Calculated properties

compound & space group & system & theory & volume [Å^3/atom] & measured \\
\hline
CdZn2S2Te & P3m1 & - & DFT (PBEsol) & 23.9 & - \\
cobalt distannide (CoSn2) & No. 140 & - & DFT (PBEsol) & 17.7 & volume 18.42 Å³/atom (diffraction) \\
NbW3Ru2C3 & No. 156 & - & PET-MAD-S 1.6 (machine-learned potential) & 12.5 & - \\
LaFeSi2 & No. 12 & - & MS0 & 17.9 & - \\
KHI2 & No. 140 & - & DFT (PBEsol) & 33.6 & - \\
LiCuIn2Te4 & No. 121 & - & r2SCAN+D3(BJ)-ATM & 31.1 & - \\
TiCoAgCu & No. 216 & - & EAM (force field) & 14.8 & - \\
Hf2Ta3VC6 & No. 156 & - & DFT (r2SCAN) & 11.2 & - \\
K2AuCuSe2 & No. 12 & - & SevenNet-0 (machine-learned potential) & 32.7 & - \\
LaPtGe2Sn & No. 107 & - & DFT (r2SCAN) & 22.2 & - \\
MgCd2S3 & P-3m1 & - & PET-OMat-S (machine-learned potential) & 19.9 & - \\
Ti2MoAl2 & No. 38 & - & r2SCAN+rVV10 & 15.8 & - \\
LaIr2Ga2 & No. 139 & - & OFR2 & 18.4 & - \\
Ge2P3N & No. 4 & - & DFT (PBEsol) & 16.0 & - \\
NbRu5 & No. 65 & - & MACE-MPA-0 (machine-learned potential) & 14.8 & - \\
nickel germanide (NiGe) & No. 129 & - & DFT (r2SCAN) & 13.0 & NiGe (Pnma): volume 13.40 Å³/atom (diffraction) \\
Mg2Zn2S3Te & No. 38 & at 2 GPa & DFT (r2SCAN) & 22.7 & - \\
hexagonal diamond silicon & - & -1% uniaxial strain along [0001] & WC & 20.2 & unstrained Si (Fd-3m): volume 20.02 Å³/atom (diffraction) \\
Cd3HgTe4 & R3m & +1.5% uniaxial strain along [1-100] & Stillinger-Weber (force field) & 34.1 & - \\
GeBi2SeTe3 & R3m & +2.4% biaxial strain in the (11-20) plane & r2SCAN+rVV10 & 32.3 & - \\
chromium monogermanide (CrGe) & No. 198 & +1.5% biaxial strain in the (001) plane & DFT (LDA) & 12.8 & - \\
GaAl2N3 & No. 44 & +2% biaxial strain in the (001) plane & DFT (PBEsol) & 10.9 & - \\
LaCeIr2Ga6 & No. 38 & -1% biaxial strain in the (001) plane & HISS & 19.2 & - \\
ThSi2-type yttrium disilicide & No. 141 & -1.5% biaxial strain in the (110) plane & SCAN+rVV10 & 18.5 & unstrained YSi2 (P6/mmm): volume 17.53 Å³/atom (diffraction) \\
Al2In2N2PAs & No. 8 & - & optPBE-vdW & 18.7 & - \\
KAgO2 & Cmcm & - & DFT (r2SCAN) & 18.7 & - \\
K2InBiI6 & No. 146 & - & DFT (r2SCAN) & 47.4 & - \\
C2INO & P-1 & - & PET-OMat-S+D3(BJ) (machine-learned potential) & 20.6 & - \\
CaAlSi & No. 74 & - & PET-OMAD-S (machine-learned potential) & 19.0 & - \\
WVSi2 & No. 99 & - & PET-OMAD-S (machine-learned potential) & 13.3 & - \\
Ca2CuAuZn4Sn2 & No. 38 & - & rev-vdW-DF2 & 21.4 & - \\
chalcopyrite AgAlSe2 & I-42d & at 2 GPa & DFT (r2SCAN) & 23.9 & AgAlSe2 (I-42d) at ambient pressure: volume 23.83 Å³/atom (diffraction) \\